DFT results

| formula | space group | system | theory | remark | result | experimental value |
|---|---|---|---|---|---|---|
| GeSb2Te4 | R-3m | (10-11) surface, 11.0 Å film | r2SCAN | doubtful | density of states within about 0.2 eV of the Fermi level 0.178 states/eV per atom | - |
| GeSeSnTe | R3m | - | PBE | - | volume 28.4 Å³ per atom | - |
| LaNiC2 (lanthanum nickel dicarbide) | Amm2 | substitutional boron on the carbon site, 1/16 substitution | PBE | - | density of states within about 0.4 eV of the Fermi level 0.425 states/eV per atom | - |
| TiSi2 (titanium disilicide) | Immm | (010) face, 11.9-Å-thick slab | r2SCAN | - | work function 4.40 eV | TiSi2 (Fddd): work function 3.95 eV |
| marcasite-type copper diselenide | - | (100) face, 5.0-Å-thick slab | PBEsol | - | mean distance to the nearest neighbour 2.361 Å; distance between the film's outermost nuclei 4.493 Å; shortest distance between two atoms 2.353 Å | - |
| CdNaP | P63mc | neutral vacancy on the sodium sublattice, calculated in a cell of 24 atoms | r2SCAN | - | mean outward shift of the defect site's first shell of neighbours -0.041 Å; largest shift of a host atom 0.149 Å | - |
| Bi3SbTe3Se3 | - | sheet | HSE06 | doubtful: it includes the strain energy of another functional's geometry | energy of mixing from Bi3SbTe6 and Bi3SbSe6 as such sheets 12.46 meV/atom | - |
| ZrN (zirconium(III) nitride) | P63/mmc | - | PBE+rVV10L | - | density of states within about 0.2 eV of the Fermi level 0.340 states/eV per atom; mean Fermi velocity 5.715 10⁵ m/s | - |
| Cs2Se3 | Cmc21 | - | revPBE | - | hole mass (harmonic mean over directions) 2.776 m_e | - |
| otavite (CdCO3) | R-3c | B substituting for C, 12.5% B | LDA | - | largest spin moment on one atom 0.160 μB | - |
| wurtzite InP | P63mc | (10-10) surface, 10.7 Å film | PBE | - | theoretical band gap 1.15 eV | InP (P63mc): band gap 1.42 eV (nanostructure, 300 K, photoluminescence) |
| clausthalite (lead monoselenide) | - | - | PW91 | - | volume 29.8 Å³ per atom | volume 28.71 Å³/atom (diffraction) |
| cubic palladium diselenide | - | - | r2SCAN | - | volume 20.2 Å³ per atom | PdSe2 (Pbca): volume 21.20 Å³/atom (diffraction) |
| In5GaSb3As3 | Cm | - | TPSS | - | volume 31.4 Å³ per atom | - |
| Al2Cu5Ni | Pn-3m | - | EAM (force field) | - | bulk modulus 115 GPa | - |
| CuPt-ordered In0.5Ga0.5P | R3m | (11-20) face, 6.1-Å-thick slab | PET-MAD-S 1.6 (machine-learned potential) | - | surface energy 0.79 J/m² | - |